DFT results

[SevenNet-0 (machine-learned potential)] SrZrS2F2 (space group P4mm): Hill shear modulus = 39.17 GPa, E_VRH = 104.0 GPa, elastic tensor component C11 = 144.1 GPa, elastic tensor component C12 = 58.42 GPa, elastic tensor component C13 = 83.06 GPa, elastic tensor component C33 = 184.6 GPa
[PBE] B1 zirconium mononitride: compression modulus = 250 GPa; vs observed: bulk modulus = 216 GPa (single crystal, from measured single-crystal elastic constants)
[LDA] HfSi3C2Ge2 (space group P3m1): average volume per atom = 14.7 A^3/atom
[EAM (force field)] Al (aluminum) (space group Fm-3m), under 8 GPa: average volume per atom = 15.1 A^3/atom; vs observed: Al (Fm-3m) at ambient pressure: volume = 16.41 Å³/atom (diffraction)
[PBE] HgO (space group R3m): Hill shear modulus = 5.16 GPa, E_VRH = 15.14 GPa, ΔE relative to the ZB phase = 0.08 meV/atom, ν_VRH = 0.469, longitudinal acoustic velocity (polycrystalline average) = 3.014 km s⁻¹, polycrystalline transverse sound velocity = 0.732 km s⁻¹
[PBEsol] YSc3AlN5 (space group Imm2): computed E_gap = 0.16 eV
[PBEsol] NaTaO3 (sodium tantalum oxide) (space group R3c): orientationally averaged electronic relative permittivity εr,∞ = 5.162, n∞ (orientational average) = 2.272, birefringence (ne − no) = 0.007
[PBE] In2PAs (space group P-4m2), +2% biaxial strain in the (110) plane: lowest zone-centre optic mode frequency (negative when imaginary) = 56.90 cm^-1
[MACE-MPA-0 (machine-learned potential)] V3CrO8 (space group Cmmm), +0.5% isotropic strain within the (001) plane: average volume per atom = 10.3 A^3/atom
[PBEsol] ZrSe2 (zirconium diselenide), sheet, uniaxial ε = +2.4% along the shortest lattice translation: electron affinity (EA) = 5.18 eV
[r2SCAN+rVV10] Sb6TeSe5 (space group P3m1) (remark: doubtful: it includes the strain energy of another functional's geometry): formation energy from the elements = -0.20 eV per atom
[HSE06] W4SeTe7 (space group Pm): computed direct gap Eg,dir = 1.164 eV
[PBEsol] Cu6InBi (space group Pmm2), +1.2% isotropic strain within the (001) plane: electronic DOS in a window of about ±0.2 eV centered on the Fermi energy = 0.300 states/eV per atom
[LDA] Li2AgBi (space group Pm-3m): density = 7.699 g/cm³, mean nearest-neighbor separation = 2.774 Å, unit-cell edge length a = 6.583 Å
[LDA] Fe3NiB2 (space group Fmm2), +1% isotropic strain within the (001) plane: electronic DOS in a window of about ±0.2 eV centered on the Fermi energy = 1.044 states/eV per atom, spin polarisation near the Fermi level = -27.38 %, largest local spin magnetic moment μ_spin = 1.632 Bohr magnetons, elastic strain energy = 1.927 meV/atom, average in-plane stress (σxx + σyy)/2 (tensile > 0) = 3.408 GPa
[PBEsol] Hf2ZrTiO8 (space group P-4m2): unit-cell edge length a = 3.520 Å, c-axis lattice parameter = 10.27 Å, density = 8.146 g/cm³, mean nearest-neighbor separation = 2.022 Å